Computed values

Formula	Space group	Functional	Volume [Å^3/atom]	experimental value
triclinic Hf3ZrNb2V2N8	P1	MACE-MPA-0 (machine-learned potential)	11	-
orthorhombic Sr3Pd6Sn3AsP2	Fmm2	PET-MAD-S 1.6 (machine-learned potential)	21	-
2H-tungsten disulfide	-	vdW-DF-C09	17	volume 17.68 Å³/atom (diffraction)
lithium niobate-type zinc metagermanate	-	r²SCAN	9	-
tetragonal WPt2Ni intermetallic	I4/mmm	EAM (force field)	14	-
LaCe3Pt16In4	P-43m	PBEsol	18	-
CaCu2S2	P-3m1	r2SCAN+D4	17	-
A15 Nb3Pt	Pm-3n	r²SCAN	17	volume 17.16 Å³/atom (diffraction)
tetragonal Nb8Au intermetallic	I4/mmm	PBEsol	17	-
orthorhombic Cd3HgSe2S2	Amm2	HSE06	27	-
monoclinic CuAg2TaSSe3	Cm	PET-OMat-S+D3(BJ) (machine-learned potential)	25	-
cubic Cu4Sn3Pb5 intermetallic	P-43m	PET-OMat-S (machine-learned potential)	25	-
tetragonal gold gallium tin antimonide (Au4GaSnSb2)	I4/mmm	r²SCAN	22	-
orthorhombic Ba2MgBi2 intermetallic	Cmc21	HSE06	40	-
cubic hafnium germanide (HfGe)	Fm-3m	PBEsol	19	-
orthorhombic RbNa2Bi intermetallic	Pmmn	r²SCAN	38	-
CoPtPdNi	I-4m2	PBEsol	13	-
monoclinic ordered HfS1.5Te0.5	Pm	rVV10	25	-
monoclinic Ba2SiSe2S2	P21/m	HSE06	29	-
orthorhombic titanium ruthenium cobalt silicide (Ti2RuCoSi2)	Pmn21	r2SCAN+rVV10	14	-
L21 CrCo2Ge	-	SevenNet-0 (machine-learned potential)	12	-
monoclinic yttrium gallium scandium nitride (Y4GaScN6)	C2/m	PET-MAD-S 1.6 (machine-learned potential)	13	-
tetragonal magnesium beryllium tin phosphide (MgBeSn2P4)	I-4	HSE06	22	-
ScAl5As5Se	P1	PBEsol	19	-